DFT results

Compound & Space group & Case & Theory & Remark & Theoretical band gap [eV] & experiment \\
\hline
CaMg2 & P63/mmc & (10-10) surface, 10.8 Å film & DFT-PBE & - & 0.00 & - \\
(11$\bar{2}$0)-oriented CuPt-ordered InP$_{0.5}$As$_{0.5}$ surface & - & 6.3 Å thick & DFT-PBEsol & - & 0.44 & - \\
(100)-oriented tetragonal HfTa$_{2}$O$_{6}$ surface & #139 & 7.1 Å thick & DFT-PBEsol & - & 0.00 & - \\
MoSeS & C2/m & sheet, 1 layer & HSE06@PBE & - & 2.14 & MoSeS (P3m1): optical gap 1.78 eV (film, 1 layer, 0 K, photoluminescence of the neutral exciton) \\
(11$\bar{2}$0)-oriented trigonal In$_{3}$AsSb$_{2}$ surface & #156 & 6.8 Å thick & DFT (LDA) & - & 0.26 & - \\
YSc2InN4 & I4/mmm & (100) surface, 11.6 Å film & HSEsol & - & 1.90 & - \\
(100)-oriented monoclinic Ba$_{2}$CaB$_{2}$O$_{6}$ surface & #12 & 12.6 Å thick & HSE06@PBE & - & 4.46 & - \\
Zr3Te2S & R32 & - & HSE03 & doubtful: the step to a band edge, which was taken from another method's bands, may not hold here & 0.00 & - \\
orthorhombic SnSe & #62 & isolated sheet, 1-layer & DFT (LDA) & - & 0.98 & SnSe (alpha phase monolayer, staggered black-phosphorus type, Pnma): band gap 2.12 eV (monolayer, film, 4.2 K, scanning tunneling spectroscopy) \\
(11$\bar{2}$0)-oriented rhombohedral ordered Hg$_{0.8}$Zn$_{0.2}$Te surface & #160 & 4.5 Å thick & hybrid DFT (HSE06) & - & 2.10 & - \\
(100)-oriented orthorhombic ordered Ga$_{0.2}$Al$_{0.8}$As surface & #44 & 8.1 Å thick & DFT (r2SCAN) & - & 1.52 & - \\
alpha-cristobalite SiO2 & P41212 & (001) surface, 7.0 Å film & HSE06@PBE & - & 5.48 & bulk SiO2 (phase not stated): band gap 9.0 eV (300 K) \\
diamond cubic Si & #227 & - & GW (G0W0@PBE) & - & 1.07 & band gap 1.11 eV (diamond, 298 K) \\
trigonal AlBN$_{2}$ & #156 & - & HSE06@PBE & - & 5.50 & - \\
ScN & - & (001) film, about 11 Å thick, with Al for the outermost Sc & WC+SOC & - & 0.26 & - \\
In & I-43d & (001) surface, 3.9 Å film & DFT (r2SCAN) & - & 0.00 & bulk In (I4/mmm): band gap 0 eV (a metal, no gap) \\
(11$\bar{2}$0)-oriented trigonal HgSnNP surface & #156 & 7.9 Å thick & HSEsol & - & 1.27 & - \\
monoclinic ordered Mg$_{0.25}$Zn$_{0.75}$O & #6 & - & HSE06@PBE & - & 3.11 & Mg0.25Zn0.75O (alloy, wurtzite, P63mc): band gap 3.8 eV (film, 300 K, optical absorption) \\
Fe4Ni3 & C2/m & - & RPBE & - & 0.00 & - \\
trigonal BiTeI & #156 & isolated sheet, 2 layers thick & HSE06@PBE & - & 1.69 & bulk BiTeI (trigonal polar layered, P3m1): band gap 0.36 eV (optical spectroscopy) \\
monoclinic Tl$_{3}$Ga$_{3}$Se$_{5}$Te & #8 & - & HSE06@PBE & - & 0.68 & - \\
rhombohedral PbSnI$_{6}$ & #146 & isolated sheet, 2 layers thick & HSE06@PBE & - & 1.45 & - \\
(010)-oriented monoclinic ZnWO$_{4}$ surface & - & 11.6 Å thick & DFT-PBEsol & - & 2.87 & - \\
(100)-oriented orthorhombic CrTaO$_{4}$ surface & #65 & 13.0 Å thick & optB88-vdW & - & 0.00 & bulk CrTaO4 (alloy, P42/mnm): band gap 2.82 eV (UV-vis diffuse reflectance) \\